First-principles data

DFT (PBE) predicts that a neutral Mg vacancy (site 2 of 2) in Mg2CdZnO4 [Cm] (32-atom cell, from the pure elements) has an E_f of 7.72 eV.
DFT (PBEsol) predicts that a zinc atom occupying a magnesium lattice site (ZnMg) (next to 8 Mg) in CaMg3 [Fm-3m] (sublattice concentration 1/24) has an energy of substitution of 0.25 eV.
r2SCAN meta-GGA gives the (001) surface of RuPd2NiGe2 [P-4m2] (13.0 Å film) an electronic density of states near the Fermi level (within about 0.2 eV) of 0.878 states/eV per atom.
r2SCAN meta-GGA gives the ordered AlSe0.5S0.5 (100) surface [Pmn2_1] (slab thickness = 9.4 Å) an electron affinity χ of 4.09 eV.
DFT (PBEsol) gives a (0001) slab of Ag (~10 Å thick, outermost Ag replaced by Au) a ⟨dNN⟩ of 2.853 angstrom, a thickness excluding van der Waals radii of 7.079 angstrom and a nearest-neighbour separation between a substitutional atom and the host film of 2.902 angstrom.
DFT (PBEsol) predicts that a neutral missing gold atom (VAu) in CoAuSi2 [Pmn2_1] (supercell size: 32 atoms, reference: pure elements) has an E_f of 0.04 eV.
PBE+D3(BJ)-ATM gives Ti2RuCN2 [Imm2] a mean atomic volume of 9.8 A^3/atom.
r2SCAN+rVV10 predicts that CrPS4 [C2/m] has a hole conductivity effective mass (directional harmonic mean) of 1.091 m_0 and a largest single-site spin moment (m_max) of 2.969 Bohr magnetons. Measurements on it find an ordered moment of 2.8 μB (for Cr, give or take 0.1, at 3 K, by neutron diffraction, on a powder).